{"compound": "C4H8N3O4P", "space_group": "No. 1", "method": "HSE06+D3", "computed electronic band gap [eV]": 4.63}
{"compound": "SiIBr2", "space_group": "C2/m", "method": "r2SCAN+D3(BJ)", "harmonic average of the effective mass of holes over crystal directions [m_0]": 1.794}
{"compound": "Rh2CoRuAl4", "space_group": "No. 166", "method": "PBEsol", "lowest optical-branch frequency at the BZ center (negative for an imaginary mode) [cm⁻¹]": 149.8}
{"compound": "LuCuP2Se6", "space_group": "No. 163", "method": "PET-OMAD-S+D3(BJ) (machine-learned potential)", "average volume per atom [Å^3/atom]": 21.3}
{"compound": "Nb3MoC4", "space_group": "No. 166", "method": "r²SCAN", "elastic stiffness c33 [GPa]": 552.2, "elastic stiffness c44 [GPa]": 238.7, "polycrystalline Poisson's ratio ν (Hill average)": 0.233, "polycrystalline longitudinal elastic wave velocity vl [km s⁻¹]": 8.653, "shear sound speed (polycrystalline) [km s⁻¹]": 5.103, "Debye temperature from elastic wave velocities [K]": 756.5}
{"compound": "PbZrO3", "space_group": "No. 148", "method": "r²SCAN", "average volume per atom [Å^3/atom]": 17.2, "experiment": "PbZrO3 (Pbam): volume 14.27 Å³/atom (100 K, diffraction)"}
{"compound": "CO2", "space_group": "No. 136", "method": "RPA@r2SCAN", "heat of formation [eV/atom]": -1.37}
{"compound": "Ru2CoNiAl4", "space_group": "No. 99", "method": "PET-OMat-S (machine-learned potential)", "remark": "without LO-TO splitting", "top zone-centre optical mode [cm⁻¹]": 369}
{"compound": "BiO2", "space_group": "No. 141", "method": "PET-OMat-S (machine-learned potential)", "average volume per atom [Å^3/atom]": 18.2, "experiment": "BiO2 (P21/m): volume 23.80 Å³/atom (298 K, diffraction)"}
{"compound": "Pd6NiSn", "space_group": "No. 123", "system": "on the lattice of Pd6NiGa", "method": "PBEsol", "mean density of states in a window of roughly ±0.2 eV centred on EF [states/eV per atom]": 1.161}
{"compound": "Rb2LaInTe4", "space_group": "P2/m", "method": "SevenNet-0 (machine-learned potential)", "modulus of rigidity (Hill average) [GPa]": 8.25, "E_VRH [GPa]": 21.84, "polycrystalline Poisson's ratio ν (Hill average)": 0.324, "polycrystalline longitudinal elastic wave velocity vl [km s⁻¹]": 2.543, "shear sound speed (polycrystalline) [km s⁻¹]": 1.299, "Debye temperature from elastic wave velocities [K]": 127.0}
{"compound": "C14H4S12", "space_group": "No. 2", "system": "+3% uniaxial strain along [010]", "method": "M06-HF", "remark": "doubtful: the cells may differ in a second way, such as a distortion that only some of them made, so their differences needn't come from the stated change", "computed lowest direct band-gap energy E_dir [eV]": 7.138}
{"compound": "4H-Ge", "space_group": "P63/mmc", "method": "HSE06", "lowest photon energy hν with α ≥ 10 μm⁻¹ [eV]": 2.049, "reflectance R at λ = 589 nm [%]": 43.50, "optical constant n at 589 nm": 4.806, "absorption index k at 589 nm": 0.559, "optical constant n at 193 nm": 1.190, "absorption index k at 193 nm": 2.889, "experiment": "Ge (Fd-3m): refractive index 4.02 (at 400 nm)"}
{"compound": "Ba2Mg2PBiO", "space_group": "No. 8", "method": "LDA", "average electron effective mass [m_0]": 0.28}
{"compound": "CdTiWO6", "space_group": "No. 163", "method": "PBEsol", "elastic stiffness c13 [GPa]": 77.72, "elastic stiffness c33 [GPa]": 134.8, "elastic stiffness c44 [GPa]": 40.65, "polycrystalline Poisson's ratio ν (Hill average)": 0.320, "polycrystalline longitudinal elastic wave velocity vl [km s⁻¹]": 5.486, "shear sound speed (polycrystalline) [km s⁻¹]": 2.820}
{"compound": "Ca3CoO", "space_group": "No. 221", "method": "r2SCAN-L", "heat of formation [eV/atom]": -1.08}
{"compound": "Rb2PdH6", "space_group": "No. 225", "system": "+1% biaxial strain in the (001) plane, other dimensions held", "method": "PBEsol", "remark": "doubtful", "average electron effective mass [m_0]": 0.72}
{"compound": "NiO", "space_group": "No. 166", "system": "-0.75% uniaxial strain along [1-100]", "method": "RS-DDH", "remark": "doubtful: the step to a band edge, which was taken from another method's bands, may not hold here", "computed electronic band gap [eV]": 2.78, "experiment": "unstrained NiO (R-3m): band gap 4.0 eV (powder, O K-edge x-ray emission and absorption)"}
{"compound": "ReW2S2Se4", "space_group": "No. 156", "method": "r2SCAN+rVV10", "mean density of states in a window of roughly ±0.2 eV centred on EF [states/eV per atom]": 0.238}
{"compound": "In2Cu", "space_group": "No. 164", "method": "HSE06", "computed electronic band gap [eV]": 0.00}
{"compound": "C3H3IO2", "space_group": "No. 64", "system": "at 2 GPa", "method": "HSE06+D3(BJ)", "computed electronic band gap [eV]": 3.31}
{"compound": "In3ScO6", "space_group": "No. 148", "method": "PBEsol", "elastic stiffness c33 [GPa]": 204.9, "elastic stiffness c44 [GPa]": 63.56, "polycrystalline Poisson's ratio ν (Hill average)": 0.334, "polycrystalline longitudinal elastic wave velocity vl [km s⁻¹]": 6.198, "shear sound speed (polycrystalline) [km s⁻¹]": 3.097, "Debye temperature from elastic wave velocities [K]": 441.6}
{"compound": "K2HgSnSe4", "space_group": "No. 121", "method": "SevenNet-l3i5 (machine-learned potential)", "average volume per atom [Å^3/atom]": 30.4, "experiment": "volume 28.27 Å³/atom (diffraction)"}
{"compound": "AgScS2", "space_group": "No. 156", "method": "r²SCAN", "bulk elastic modulus [GPa]": 74}
{"compound": "Rb2KYF6", "space_group": "No. 225", "method": "LDA", "average electron effective mass [m_0]": 0.53}
{"compound": "Nb2PtAg3", "space_group": "No. 25", "method": "PBEsol", "average volume per atom [Å^3/atom]": 16.3}
{"compound": "ordered CaMg0.5Hg0.5As2", "space_group": "No. 119", "method": "r²SCAN", "heat of formation [eV/atom]": -0.74}
{"compound": "Fe2Pt2PdNi2", "space_group": "No. 12", "method": "PET-OMat-S (machine-learned potential)", "modulus of rigidity (Hill average) [GPa]": 96.80, "E_VRH [GPa]": 210.5, "polycrystalline Poisson's ratio ν (Hill average)": 0.087, "polycrystalline longitudinal elastic wave velocity vl [km s⁻¹]": 3.988, "shear sound speed (polycrystalline) [km s⁻¹]": 2.681, "Debye temperature from elastic wave velocities [K]": 372.8}
{"compound": "Ba2CoAuN", "space_group": "P4/mmm", "system": "-1% biaxial strain in the (001) plane", "method": "vdW-DF-cx", "computed electronic band gap [eV]": 0.00}
{"compound": "GaBNSb", "space_group": "No. 35", "method": "HSE06+D3(BJ)", "computed electronic band gap [eV]": 0.00}
{"compound": "MgSe2", "space_group": "No. 15", "method": "r2SCAN-L", "remark": "doubtful", "heat of formation [eV/atom]": -0.82}
{"compound": "C18H12N4", "space_group": "P-1", "system": "at 0.5 GPa", "method": "r2SCAN+D3(BJ)", "average electron effective mass [m_0]": 1.16}